DFT results

Q: What does PET-OMATPES (a learned potential that was trained on r²SCAN), at its own relaxed structure and not DFT's give for alpha-anhydrous cadmium sulfate?
A: The energy of formation is -1.51 eV per atom.
In the lab, it shows a formation enthalpy of -222.22 kcal/mol (291 K).

Task: estimate the rev-vdW-DF2 result for Y5Si3 in P6_3/mcm, No. 193.
Answer: energy of formation -0.76 eV per atom

Task: estimate the r²SCAN0 result for CaZn2 in Imma, No. 74.
Answer: energy of formation -0.27 eV per atom
As measured, it has a formation enthalpy of -22.5 kcal/mol (298 K).

Task: estimate the r2SCAN meta-GGA result for wurtzite cadmium monosulfide in P6_3mc, No. 186.
Answer: energy of formation -0.81 eV per atom
Experiment gives it a formation enthalpy of -161.9 kJ/mol, or -0.839 eV/atom (hexagonal).

Task: estimate the r²SCAN-L result for rock-salt uranium(III) nitride.
Answer: energy of formation -1.55 eV per atom
Experiment gives UN (Fm-3m) a formation enthalpy of -72.4 kcal/mol (298 K, recommended value, calorimetry).

Q: What does r²SCAN-L give for monoclinic CuF2 in P21/c?
A: The energy of formation is -1.70 eV per atom.
In experiments on CuF2 (P21/c), the formation enthalpy is -538.9 kJ/mol (monoclinic, 298 K).

Q: What does RPBE give for Pb3BiV3O12 in Cc, No. 9?
A: The energy of formation is -1.87 eV per atom.

Q: What does BLYP give for vulcanite cupric telluride in Pmmn, No. 59?
A: The energy of formation is -0.07 eV per atom.
As measured, it has a formation enthalpy of -23.19 kJ/mol (powder, 298 K, high-speed emf).

Q: What does HSEsol give for cadmium(II) telluride?
A: The energy of formation is -0.54 eV per atom.
As measured, it has a formation enthalpy of -0.5224 eV/atom (cubic, 298 K).

Task: estimate the DFT (PBEsol) result for SmScO3 in Pnma.
Answer: energy of formation -3.60 eV per atom

Task: estimate the revPBE+D3 result for iron trigallide in P4_2/mnm, No. 136.
Answer: energy of formation -0.26 eV per atom
In experiments on FeGa3 (P42/mnm), the formation enthalpy is -99.2 kJ/mol (powder, 298 K, direct synthesis calorimetry).

Task: estimate the rev-vdW-DF2 result for pyrochlore Sn2Ta2O7.
Answer: energy of formation -2.37 eV per atom